Computed values

wurtzite indium phosphide in #186 | GW (G₀W₀@PBE) | calculated E$_{gap}$: 1.3 eV [lab value: InP (P63mc): band gap 1.42 eV (nanostructure, 300 K, photoluminescence)]
SnSiO4 in P2, +2.4% biaxial strain in the (010) plane, other dimensions held | GGA-PBEsol | calculated E$_{gap}$: 2.1 eV